At the DFT (r2SCAN) level, the (10-10) surface of Mo2Co3Si (P63/mmc) shows a work function φ of 4.7 eV.
According to the study of doping limits (r2SCAN, against HSE06's band edges), SnGe2O6 (#15) has an n-type doping limit below the conduction band minimum of -1.04 eV.
At the RPBE level, D024 TiPd3(0001) surface (#194) shows an energy of hydrogen adsorption with the revised Perdew–Burke–Ernzerhof (RPBE) functional of -0.45 eV.
At the DFT (r2SCAN) level, Sr2Bi2O2S3 (#12) shows a total magnetic moment per atom of 0.0 μB/atom.
According to DFT (r2SCAN), a neutral Pd vacancy in Sc3Pd4 (R-3) (Pd-rich) has a defect formation energy of 1.7 eV.
At the DFT (r2SCAN) level, HfTa5N6 (#189) shows a rigidity modulus of 191 GPa and a Young's modulus E of 476 GPa.
At the r2SCAN+rVV10 level, GdBr2Cl(001) surface (#12) shows an IP of 7.9 eV.
According to a search for hops corrected in HSE06 (with a learned potential, which alone relaxed some or all structures), thortveitite (scandium disilicate) (#12) (ion: Cu, by: interstitial, directions: 1) has a HSE06-calculated migration energy Em of Cu_i along the easiest route of 0.74 eV.
In experiments on CuCd2InSe4 (alloy, F-43m), the band gap is 1.05 eV. According to DD-r2SCANH with spin-orbit coupling, CuCd2InSe4 (#121) has a calculated energy band gap of 0.9 eV.
At the DFT (r2SCAN) level, Pr3BiO4Br4 (#99) shows a crystallographic density Dx of 6.43 g/cc and an energy relative to the most stable decomposition products of -6 meV/atom.
At the DFT (r2SCAN) level, K2Bi8Se13 (#12) shows a crystallographic density Dx of 6.52 g/cc, an energy relative to the most stable decomposition products of -2 meV/atom and a crystal binding energy relative to isolated atoms of 2.90 eV/atom.
According to RPBE, the (101) facet of Pt2Si (diplatinum silicide) (#139) has a surface formation energy of 1.1 J/m².
According to DFT (r2SCAN), an interstitial fluorine atom (F_i) in HfZr3N (#31) has a binding energy Eb of one inserted F atom of 4.21 eV, a V(host + one F atom) − V(host) of 4.0 Å³ and a ΔM_tot of the cell on adding one F atom of 0.00 μ_B.
According to HSE06+D3, PdPS (palladium phosphide sulfide) (#60) has a total magnetic moment per atom of 0.0 μB/atom.
At the r2SCAN+rVV10 level, β-pyrochlore CsOs2O6(211) surface shows a work function φ of 5.1 eV.
At the hybrid DFT (HSE06) level, CaFeO2 (#113) shows a calculated energy band gap of 2.8 eV.
At the r2SCAN+rVV10 level, ScI3 (scandium iodide) (#194) shows a total magnetic moment per atom of 0.0 μB/atom.
At the DFT (r2SCAN) level, SrLaPt (#62) shows a V/N of 30 Å³/atom.
According to hybrid DFT (HSE06), Ag4ZrTe4 (#10) has a calculated minimum direct energy gap of 0.31 eV and a bandgap calculated with spin–orbit coupling (SOC) of 0.00 eV.
According to hybrid DFT (HSE06), sulvanite-type copper tantalum telluride has a calculated minimum direct energy gap of 2.25 eV and a bandgap calculated with spin–orbit coupling (SOC) of 1.60 eV.
Measurements on LiAlO2 (R-3m) find a density of 3.41 g/cm³ (α). At the HSE06+D3 level, alpha-lithium aluminate (#166) shows a calculated minimum direct energy gap of 9.03 eV, a crystallographic density Dx of 3.57 g/cc and an energy relative to the most stable decomposition products of -112 meV/atom.
At the r2SCAN+rVV10, against HSE06's band edges level, an interstitial chlorine atom (Cl_i) in AgIn2AsS2 (#119) shows a donor level below the CBM of 0.21 eV, an acceptor level position above Ev of 0.59 eV and a deepest defect transition level, from the nearer of the VBM and CBM of 0.21 eV.
According to DFT (r2SCAN), Bi8PdSi7O28 (#1) has a crystallographic density Dx of 6.63 g/cc, an energy relative to the most stable decomposition products of 95 meV/atom and a crystal binding energy relative to isolated atoms of 5.08 eV/atom.
At the r2SCAN+rVV10 level, Zn2SnS4 (#121) shows an E_f of -0.7 eV/atom.
According to r2SCAN+rVV10, Zr5SiSb3 (#193) has a total magnetic moment per atom of 0.0 μB/atom.
At the r2SCAN+U level, K2MnV2O7 (#113) shows a total magnetic moment per atom of 0.0 μB/atom.
At the r2SCAN+rVV10 level, DyMoB4 (#55) shows a V/N of 10 Å³/atom.
According to DFT (r2SCAN), interstitial C in Ti8GaC4 (I4/m) has a binding energy Eb of one inserted C atom of 0.97 eV, a V(host + one C atom) − V(host) of 3.5 Å³ and a ΔM_tot of the cell on adding one C atom of 0.00 μ_B.
According to r2SCAN+rVV10, CaAs2P (#2) has an energy relative to the most stable decomposition products of 25 meV/atom, a crystal binding energy relative to isolated atoms of 3.66 eV/atom and a total density of states (TDOS) at EF of 0.01 per eV per atom.
According to DFT (r2SCAN), Cu2GaTe3(13-3) surface (#9) has a surface formation energy of 0.4 J/m².
Experiment gives Zr5Si3 (P63/mcm) a density of 5.88 g/cm³ (hexagonal, theoretical density). At the DFT-PBEsol level, D88 Zr5Si3 shows a crystallographic density Dx of 5.98 g/cc, an energy relative to the most stable decomposition products of 27 meV/atom and a total density of states (TDOS) at EF of 0.39 per eV per atom.
According to DFT (r2SCAN), Hf2Pd2Au (#63) has a total magnetic moment per atom of 0.0 μB/atom.